Q: What does r2SCAN+D3(BJ) give for Mg2AlGaS5 (C2/m, No. 12)?
A: The computed band gap is 1.97 eV.

Q: What does HSE give for a (110) slab of BaCaZnAs2 (Cmc21, No. 36) (4.2 Å thick film)?
A: The computed band gap is 1.78 eV.

Task: estimate the HSE result for KBr (R3m, No. 160).
Answer: computed band gap 5.37 eV
As measured, KBr (Fm-3m) has a band gap of 7.3 eV (threshold of recombination-luminescence excitation).

Q: What does vdW-DF-C09 give for a (11-20) slab of LaZrNi2Ge2 (P-3m1, No. 164) (6.3 Å thick film)?
A: The computed band gap is 0.00 eV.

Q: What does HSE give for the (100) surface of SrMgZnGe2 (I-4m2) (4.4 Å film)?
A: The computed band gap is 0.00 eV.

Task: estimate the HISS result for Hf2Zr3N5 (I4/mmm).
Answer: computed band gap 0.00 eV

Q: What does DFT-LDA give for K4InBr2Cl3 (C2/m, No. 12)?
A: The computed band gap is 3.11 eV.

Task: estimate the AK13 result for CsRbK2Ca4Sb4 (I4mm, No. 107).
Answer: computed band gap 2.85 eV

Task: estimate the HSE result for a (110) slab of Au5Cu3 (P4/mmm, No. 123) (6.0 Å thick film).
Answer: computed band gap 0.00 eV

Task: estimate the GLLB-SC result for ScSbSe3 (P21/m, No. 11).
Answer: computed band gap 1.29 eV

Q: What does HSE give for Hf6InN (R-3, No. 148)?
A: The computed band gap is 0.00 eV.

Q: What does GGA-PBEsol give for a (100) slab of CaScSe2 (P4/nmm, No. 129) (9.9 Å thick film)?
A: The computed band gap is 0.00 eV.